Within AM05, orthorhombic HfRhPt in Imm2 is found to have a calculated band gap of 0.00 eV. Within rSCAN, cubic Rb3TeH in Pm-3m is found to have a calculated band gap of 3.10 eV. cubic YRhTe in F-43m ((111) in-plane biaxial strain of -2.4%) was studied in mBJ, where its calculated band gap equals 0.67 eV. Ge2STe in Cm (+1.5% biaxial strain in the (100) plane, other dimensions held) was studied in B3PW91, where its calculated band gap equals 1.36 eV. Within LDA, rhombohedral CdZnSeTe in R3m is found to have a calculated band gap of 0.72 eV. rhombohedral ordered Sc0.6Al0.4N in R-3m (+3% biaxial (0001) strain at constant perpendicular cell length) was studied in r2SCAN-L, where its calculated band gap equals 0.74 eV. rhombohedral Zr5Si in R32 was studied in HSE06, where its calculated band gap equals 0.00 eV. Within HSE06, cubic RhAgCu2 in Fm-3m is found to have a calculated band gap of 0.00 eV. Within LDA, monoclinic CuHg2GaSe3S in Cm is found to have a calculated band gap of 0.00 eV. Within evGW0@PBEsol, tetragonal Cs2TlVSe4 in I-42m is found to have a calculated band gap of 3.53 eV. Within HSE06, rhombohedral GaAlB2N4 in R3m (at 3 GPa) is found to have a calculated band gap of 3.99 eV. Experimentally, unstrained GeO2 (rutile, P42/mnm) has a band gap of 4.6 eV. Within r²SCAN, argutite (GeO2) (under uniaxial strain of +0.8% in the [110] direction) is found to have a calculated band gap of 2.35 eV. Measurements on TiSe2 (1T, normal state (1x1x1), P-3m1) find a band gap of 0.08 eV (300 K, ARPES). rhombohedral TiSe2 in R3m was studied in r2SCAN+D3(BJ), where its calculated band gap equals 0.00 eV. Within DD-PBE0, brownmillerite Sr2In2O5 in Ima2 (+2.4% biaxial strain in the (100) plane) is found to have a calculated band gap of 3.09 eV. monoclinic TaVGe2Si2 in C2/m was studied in SOGGA, where its calculated band gap equals 0.00 eV. hexagonal LaCuSi in P-6m2 was studied in HSE06, where its calculated band gap equals 0.00 eV. Within HSE06, monoclinic Al2Ga3Sb2As3 in Cm is found to have a calculated band gap of 1.31 eV. Within optB88-vdW, monoclinic Zr3TiSe2Te6 in P2/m ((001) in-plane biaxial strain of -1%) is found to have a calculated band gap of 0.00 eV. monoclinic YInGaAlSb4 in Pm was studied in LDA, where its calculated band gap equals 0.18 eV. Within HSE06, rhombohedral AlB4N3P2 in R3m is found to have a calculated band gap of 1.32 eV. Within HSE06, tetragonal Rb2NaLiTe2 in P-4m2 is found to have a calculated band gap of 3.03 eV. Within r²SCAN, LuTiSi in P4/nmm (on the lattice of LuTiGe) is found to have a calculated band gap of 0.00 eV. Within HSE06, rhombohedral BeSn4SSe4 in R3m (lattice fixed to that of BeZn4SSe4) is found to have a calculated band gap of 0.00 eV. C4N6 in Cmce (at 2 GPa) was studied in LDA, where its calculated band gap equals 0.90 eV.